First-principles data

SnBrI (Pnma)
functional: DFT (LDA)
calculated band gap: 2.20 eV

Pd₂AuAgSn₄ (P-3m1), ε = +1.5% along [0001], all other strain components zero
functional: HSE12
N(E) within ~0.2 eV of E_F: 0.277 states/eV per atom
applied uniaxial stress (σ > 0 for tension): 2.267 GPa

C₄H₁₀Cl₂N₁₀Zn (C2/c), +3.6% (001) biaxial strain
functional: PET-MAD-S 1.6+D3(BJ) (machine-learned potential)
strain energy: 1.820 meV per atom
half-trace of the in-plane stress tensor (compression negative): 0.671 GPa

Ba₂CaScTi₂O₉ (P-3m1)
functional: DFT-PBEsol
N(E) within ~0.4 eV of E_F: 0.485 states/eV per atom

Sr₂AgAuBi₂ (P-4m2), +1% strain applied along the [100] axis
functional: DFT-r2SCAN
c-axis length: 7.137 Å
mass density: 8.135 g/cc
⟨d_NN⟩: 3.074 Å
minimum first-shell coordination distance d_min of Sr: 3.073 Å
longest center-to-vertex distance in the Sr coordination polyhedron: 3.125 Å
mean ε_trans: -0.324 %

NbGeO₄ (Cmmm)
functional: DFT-r2SCAN
V/N: 10.6 Å^3/atom

ordered PbSe₀.₅Te₀.₅ (Pmn2₁)
functional: DFT-HSE06
calculated minimum direct band gap: 0.911 eV
experimental value: PbSe0.5Te0.5 (alloy, Fm-3m): band gap 0.3 eV (300 K, optical gap)

C2Cl6Se (P21/m), at 3 GPa
functional: evGW0@r2SCAN
calculated minimum direct band gap: 3.505 eV

RbKH₂S₂O₆ (P1), -1.5% strain applied along the [001] axis
functional: PET-OMAD-S (machine-learned potential)
V/N: 14.2 Å^3/atom

Fe₂Ni₁₂AlGa (I4/mmm)
functional: DFT-PBEsol
unit-cell parameter a: 4.966 Å
c-axis length: 13.98 Å
mass density: 8.792 g/cc
⟨d_NN⟩: 2.454 Å

Mg2GeO4 (I-42d)
functional: DFT-PBEsol
modulus of rigidity (Hill average): 34.83 GPa
E_Hill: 90.10 GPa
elastic stiffness c44: 59.86 GPa
experimental value: Mg2GeO4 (spinel, Fd-3m): shear modulus 110 GPa (single crystal, 298 K)

C₄Si (R3m), +1.2% strain applied along the [0001] axis
functional: DFT-PBEsol
calculated band gap: 0.90 eV